Formula; Space group; measured; Theory; V/N [Å3/atom]
monoclinic RbH2PO4; P21/c; volume 13.69 Å³/atom (diffraction); r2SCAN meta-GGA; 13
Mo2TaSe4S2; R3m, rhombohedral; -; r²SCAN+rVV10; 20
RbAgBaI4; P21/m; -; r²SCAN+rVV10; 42
AuRh2Sc4; R-3m, rhombohedral; -; r2SCAN meta-GGA; 19
KTlSc2S4; P-6m2; -; r2SCAN meta-GGA; 23
Ba21Si2O5; Fd-3m, cubic; -; r2SCAN meta-GGA; 42
Ca3TeO6; R-3; -; r2SCAN meta-GGA; 13
RaTe2O6; Cmcm, orthorhombic; -; r2SCAN meta-GGA; 15
Y2SrF8; P4/mmm, tetragonal; -; r2SCAN meta-GGA; 15
IrAg2Sr2O6; C2/m, monoclinic; -; r2SCAN meta-GGA; 18
ZnRu2V; Cmcm, orthorhombic; -; r2SCAN meta-GGA; 13
GaRu2V2; Cmcm, orthorhombic; -; r2SCAN meta-GGA; 13